| compound | space group | system | method | theoretical band-gap energy [eV] | experimental value |
|---|---|---|---|---|---|
| MgCd₂S₂Se | P3m1 | - | hybrid DFT (HSE06) | 2.4 | - |
| ordered GeSe₀.₅Te₀.₅ | - | two-dimensional crystal | rev-vdW-DF2 | 0.6 | - |
| AlBN₂ | P3m1 | (0001) in-plane biaxial strain of -0.8% | GW (G0W0 from PBEsol) | 5.5 | - |
| cubic germanium(II) telluride | - | - | hybrid DFT (HSE06) | 0.5 | GeTe (amorphous): optical gap = 0.52 eV (298 K, photon energy where absorption coefficient is 100 cm-1) |
| YInGa₂Al₂P₆ | Cm | (010) in-plane biaxial strain of -2.4% | HSE06@PBE | 1.9 | - |
| Ge3Si3N8 | C2 | -4.5% uniaxial strain along [001] | HSE06@PBE | 4.2 | - |
| Y₃Ga₄N₇ | C2/m | - | DFT (PBEsol) | 1.6 | - |
| CaMgFeH₆ | F4̄3m | - | GW (G0W0 from PBE) | 2.6 | - |
| 2H-WSSe | - | (0001) in-plane biaxial strain of +1% | r2SCAN+D3(BJ) | 1.0 | WSSe (P3m1): optical gap = 1.84 eV (film, 1 layer, photoluminescence band centre) |
| ZrPt₃Si₃Ge | Pm | under 8 GPa pressure | DFT (PBE) | 0.0 | - |
| Pb2HfTiO6 | P4mm | - | hybrid DFT (HSE06) | 3.6 | - |
| K₄CdAs₂ | R3̄m | in the K₄ZnAs₂ lattice | HSE06@PBE | 1.4 | - |
| Ca₂YInTe₅ | P2₁ | - | DFT (PBE) | 0.8 | - |
| ferroelectric lithium metaniobate | - | +2.4% [112̄0] uniaxial strain | hybrid DFT (HSE06) | 4.8 | unstrained LiNbO3 (trigonal, R3c): band gap = 4.0 eV |
| SrAs₂O₆ | P3̄1m | in the CaAs₂O₆ lattice | GW (G0W0 from PBE) | 5.9 | - |
| PbGe₃Se₄ | Pm | (001) in-plane biaxial strain of +1.5% | GW (G0W0 from PBE) | 1.1 | - |